DFT results

W2MoS6 in Cm, sheet, 1 layer | HSE06@PBE | valence band maximum below the vacuum level: 5.95 eV
ordered MgS0.5Se0.5(11-20) in P3m1, trigonal, 10.4 Å film | revTPSS | valence band maximum below the vacuum level: 6.38 eV
PbS, sheet | LDA | valence band maximum below the vacuum level: 4.54 eV
Mg3SSeTe in P3m1, (11-20) surface, 8.5 Å film | HSE06@PBE | valence band maximum below the vacuum level: 6.22 eV
ordered SnS0.5Se1.5 in P-3m1, trigonal, freestanding sheet, 1 layer | HSE | valence band maximum below the vacuum level: 6.62 eV
β-Ga2O3(100) in C2/m, monoclinic, 6.1 Å film | r²SCAN | valence band maximum below the vacuum level: 7.42 eV
In3Al2GaP3As3(010) in Cm, monoclinic, 12.3 Å film | LDA | valence band maximum below the vacuum level: 5.32 eV
AlVO4(100) in I-4m2, tetragonal, 3.7 Å film | PBEsol+U | valence band maximum below the vacuum level: 7.80 eV
Mg2ZnCl6 in C2/m, monoclinic, freestanding sheet, 2 layers | HSE06@PBE | valence band maximum below the vacuum level: 8.98 eV
ZnTe(110), 12.7 Å film | HSE06@PBE | valence band maximum below the vacuum level: 5.55 eV [measured: ionisation energy = 5.76 eV ((110) face)]
cubic BP(110), 20.8 Å film | rev-vdW-DF2 | valence band maximum below the vacuum level: 5.68 eV
ordered Zr0.5Ti0.5O2(010) in P2_12_12, orthorhombic, 10.3 Å film | PBE+D2 | valence band maximum below the vacuum level: 6.71 eV
AgCuF4 in P21/c, sheet, 1 layer | MS2 | valence band maximum below the vacuum level: 7.24 eV
Ga2AlNAs2(010) in Imm2, orthorhombic, 7.7 Å film | GGA-PBE | valence band maximum below the vacuum level: 4.42 eV
MgZnO2 in P4/mmm, (110) surface, 6.4 Å film | HSE06@PBE | valence band maximum below the vacuum level: 5.83 eV
CaGaGeH in P3m1, (11-20) surface, 8.3 Å film | LAK | valence band maximum below the vacuum level: 4.30 eV
GaBP2(11-20) in P3m1, trigonal, 5.2 Å film | optB88-vdW | valence band maximum below the vacuum level: 5.34 eV
alpha-quartz SiO2 in P3221, (0001) surface, 7.4 Å film | GGA-PBEsol | valence band maximum below the vacuum level: 8.45 eV [measured: SiO2 (amorphous): ionisation energy = 9.4 eV]
SrH2, (111) film, about 10 Å thick | HSE | valence band maximum below the vacuum level: 4.76 eV
cotunnite-type CaH2(010) in Pnma, orthorhombic, 5.3 Å film | r²SCAN | valence band maximum below the vacuum level: 4.74 eV
ordered Si1.5Ge0.5C(100) in Imm2, orthorhombic, 9.6 Å film | RPBE+D3 | valence band maximum below the vacuum level: 5.18 eV
β-ZnP2(001), 11.2 Å film | GGA-PBE | valence band maximum below the vacuum level: 5.14 eV
GeHfO4 in P63mc, (10-10) surface, 5.2 Å film | r²SCAN | valence band maximum below the vacuum level: 5.88 eV
SiHfO4 in P4/nbm, (100) surface, 10.1 Å film | GGA-PBE | valence band maximum below the vacuum level: 7.48 eV